{"compound": "Tl6SI4", "space_group": "#128", "system": "r2SCAN+rVV10 optimized structure", "method": "r2SCAN0", "computed least direct gap [eV]": 2.86, "experiment": "band gap 2.04 eV (direct)"}
{"compound": "skutterudite CoAs3", "method": "LDA", "formation energy [eV per atom]": -0.38}
{"compound": "dioptase (CuSiO3·H2O)", "method": "r2SCAN", "cohesive energy [eV per atom]": 4.75}
{"compound": "alpha-As2Te3", "space_group": "#12", "method": "PBE0, Reuss's bound, as under hydrostatic pressure", "bulk modulus [GPa]": 11, "experiment": "bulk modulus 24 GPa (powder, high-pressure X-ray diffraction)"}
{"compound": "cadmoselite (CdSe)", "method": "revPBE+D3", "elastic constant C33 [GPa]": 78.5, "elastic constant C44 [GPa]": 10.0, "elastic constant C66 [GPa]": 10.5, "experiment": "C33 84.3 GPa (hexagonal, single crystal, 298 K), C44 13 GPa, C66 14.41 GPa (single crystal, 298 K)"}
{"compound": "zinc-blende GaAs", "space_group": "F-43m", "method": "PBE", "bulk modulus [GPa]": 61, "experiment": "bulk modulus 75 GPa (cubic)"}
{"compound": "GdNi", "space_group": "Cmcm", "method": "revPBE+D3", "spin moment of Gd [μB]": 6.97, "spin moment of Ni [μB]": 0.04, "experiment": "ordered moment 0.12 μB (for Ni, roughly, spin and orbital parts together, opposite to the Gd moments, at 25 K, by x-ray magnetic circular dichroism, on a polycrystal)"}
{"compound": "pyrochlore Sn2Ta2O7", "method": "PBE0", "computed band gap [eV]": 3.07}
{"compound": "SrMgSnSe4", "space_group": "#43", "method": "BEEF-vdW", "formation energy [eV per atom]": -1.13}
{"compound": "cubic ZnSe", "method": "HSE06", "volume [Å³ per atom]": 23.2, "experiment": "volume 22.76 Å³/atom (diffraction)"}
{"compound": "kagome-staircase Ni3V2O8", "method": "vdW-DF-cx", "computed least direct gap [eV]": 0.86, "experiment": "band gap 2.35 eV (Kagome staircase, commensurate antiferromagnetic state, single crystal, 1.6 K, optical absorption)"}
{"compound": "L12 FePd3", "space_group": "Pm-3m", "method": "optB88-vdW", "formation energy [eV per atom]": -0.09, "experiment": "formation enthalpy -63.99 kJ/mol (high-temperature direct synthesis calorimetry)"}